Simulation summary

r2SCAN predicts that Fe3Ge [Pm-3m] (spins parallel) has a mean density of states in a window of roughly ±0.2 eV centred on E_F of 0.401 states/eV per atom, a Fermi-surface average of v_F of 5.175 10⁵ m/s, a DOS spin polarization near E_F of 11.14 % and a maximum local spin moment of 2.693 μB. In the lab, Fe3Ge (Pm-3m) shows an ordered moment of 2.2 μB (for Fe, by magnetisation measurements).
LDA predicts that Ag5Au3 intermetallic [P2/m] has a mean density of states in a window of roughly ±0.2 eV centred on E_F of 0.262 states/eV per atom.